formula; symmetry; system; theory; result; observed
monoclinic ordered TiGe0.5Si0.5; P21/m; -; DFT-PBEsol; "rigidity modulus 92 GPa; tensile modulus 229 GPa"; -
antiperovskite Na3OBr; -; -; DFT-r2SCAN; "density 2.95 g cm⁻³; decomposition energy ΔE_d (compound minus competing phases) -5 meV per atom; cohesion energy 3.04 eV per atom"; -
monoclinic CsDy(C2O4)(SO4)·H2O; P21/c; -; DFT-r2SCAN; "depth of the in-gap state of the self-trapped hole 3.24 eV; self-trapping energy for holes 1.10 eV"; -
orthorhombic TlScO2 (thallium scandium oxide); Pmmn; -; rev-vdW-DF2; calculated minimum direct band gap 0.64 eV; -
PaCo3; Pm-3m; (111) surface; DFT-r2SCAN; "ΔE_ads(H2O) at the r²SCAN level -0.73 eV; ΔE_ads(NH3) at the r²SCAN level -0.88 eV; r²SCAN relative adsorption energy ΔΔE_ads(H2O − NH3) 0.147 eV"; -
In; I4/mmm; (100) surface; DFT-r2SCAN; work function Φ 3.93 eV; In (I4/mmm): work function = 4.12 eV
orthorhombic Hf6Zr3O (hafnium zirconium oxide); Cmc21; -; DFT-r2SCAN; B_0 120 GPa; -
CaGa2O4; P21/c; (111) surface; DFT-r2SCAN; surface formation energy 1.25 J m-2; -
α-GeSe; Pnma; neutral Ge vacancy, Ge-rich; r2SCAN+rVV10; formation energy E_f 1.35 eV; -
wurtzite CoO; P63mc; -; DFT-HSE06; net magnetic moment μ 0.00 μB/atom; -
hexagonal ZrNbN2 (zirconium niobium nitride); P63/mmc; -; DFT-r2SCAN; heat of formation -1.53 eV per atom; -
rhombohedral Mo-Cr compound MoCr7; R-3m; spin-paired calculation; DFT-r2SCAN; "density 8.01 g cm⁻³; cohesion energy 3.47 eV per atom; total density of states (TDOS) at E_F 0.623 per eV per atom"; -